{"formula": "β-LiAl", "sg": "#227", "xc": "r2SCAN", "volume [Å3/atom]": 15.9}
{"formula": "Mg₂TeO₅", "sg": "#63", "xc": "r2SCAN+rVV10", "volume [Å3/atom]": 12.1}
{"formula": "Co-Mn-Al compound Co₂MnAl", "sg": "#123", "xc": "r2SCAN", "volume [Å3/atom]": 11.7}
{"formula": "ScZr₁₆Si₇ (scandium zirconium silicide)", "sg": "#97", "xc": "r2SCAN", "volume [Å3/atom]": 19.9}
{"formula": "Pt5In", "sg": "Cmmm", "xc": "r2SCAN", "volume [Å3/atom]": 15.9}
{"formula": "Ba-Ag-Zn compound Ba₂Ag₅Zn₅", "sg": "#38", "xc": "r2SCAN+rVV10", "volume [Å3/atom]": 21.0}
{"formula": "full-Heusler Mn₂VGe", "xc": "PBEsol", "volume [Å3/atom]": 11.5}
{"formula": "HfWN₂ (hafnium tungsten nitride)", "sg": "#187", "xc": "r2SCAN", "volume [Å3/atom]": 10.9}
{"formula": "La2Ni2Sn", "sg": "Immm", "xc": "r2SCAN", "volume [Å3/atom]": 22.3}
{"formula": "Cu2CdSiTeSe3", "sg": "Cm", "xc": "r2SCAN", "volume [Å3/atom]": 23.7}
{"formula": "chalcopyrite MgSiN₂", "xc": "r2SCAN", "volume [Å3/atom]": 10.6}
{"formula": "Sr₂Pd₆As (strontium palladium arsenide)", "sg": "#12", "xc": "r2SCAN", "volume [Å3/atom]": 19.1}
{"formula": "Mg₂₆PdSe₂₇ (magnesium palladium selenide)", "sg": "#225", "xc": "B3LYP", "volume [Å3/atom]": 21.1}
{"formula": "Cs2GeCl6", "sg": "Fm-3m", "xc": "r2SCAN+rVV10", "volume [Å3/atom]": 29.0, "measured": "volume = 29.56 Å³/atom (diffraction)"}
{"formula": "Zn₂Mn₃O₈ (zinc manganese oxide)", "sg": "#12", "xc": "r2SCAN", "volume [Å3/atom]": 10.2}
{"formula": "MgCd16Zn16Te24Se8", "sg": "P1", "case": "no spin", "xc": "r2SCAN+rVV10", "volume [Å3/atom]": 29.5}
{"formula": "Zr3SnN2", "sg": "P63/mmc", "xc": "r2SCAN", "volume [Å3/atom]": 15.4}
{"formula": "PtSiSb", "sg": "Pbca", "xc": "r2SCAN+rVV10", "volume [Å3/atom]": 19.3, "measured": "volume = 18.99 Å³/atom (diffraction)"}
{"formula": "Zr-Tc-Al compound Zr₂TcAl₃", "sg": "#194", "xc": "r2SCAN", "volume [Å3/atom]": 17.4}
{"formula": "hcp Hf", "xc": "HSE06", "volume [Å3/atom]": 22.8, "measured": "volume = 22.35 Å³/atom (diffraction)"}
{"formula": "GaSn₁₅O₃₂ (gallium tin oxide)", "sg": "#69", "xc": "B3LYP", "volume [Å3/atom]": 12.3}
{"formula": "OsSbS", "sg": "#14", "xc": "r2SCAN+rVV10", "volume [Å3/atom]": 18.5}
{"formula": "Ca-Y-Ag compound CaY₃Ag₄", "sg": "#123", "xc": "r2SCAN", "volume [Å3/atom]": 24.0}
{"formula": "Zn₂V₄O₉ (zinc vanadium oxide)", "sg": "#1", "xc": "r2SCAN+U+rVV10", "volume [Å3/atom]": 10.0}
{"formula": "Ag₂GaBSe₄", "sg": "#82", "xc": "r2SCAN", "volume [Å3/atom]": 22.0}
{"formula": "CaCe3Se4", "sg": "C2/m", "xc": "r2SCAN+rVV10", "volume [Å3/atom]": 26.8}
{"formula": "BeGa₂S₄ (beryllium gallium sulfide)", "sg": "#82", "xc": "PBEsol", "volume [Å3/atom]": 18.7}
{"formula": "Mo54C", "sg": "P-4m2", "case": "no spin", "xc": "r2SCAN", "volume [Å3/atom]": 15.5}
{"formula": "Sr₂CaWO₆ (strontium calcium tungsten oxide)", "sg": "#87", "xc": "HSE06", "volume [Å3/atom]": 13.8, "measured": "Sr2CaWO6 (P21/c): volume = 13.84 Å³/atom (293 K, diffraction)"}
{"formula": "Y₅CuTe₄ (yttrium copper telluride)", "sg": "#87", "xc": "r2SCAN+rVV10", "volume [Å3/atom]": 28.0}
{"formula": "β-Ga₂O₃", "sg": "#12", "xc": "PBE0", "volume [Å3/atom]": 10.5, "measured": "volume = 10.44 Å³/atom (273 K, diffraction)"}
{"formula": "GaO (gallium oxide)", "sg": "#61", "xc": "r2SCAN", "volume [Å3/atom]": 14.3}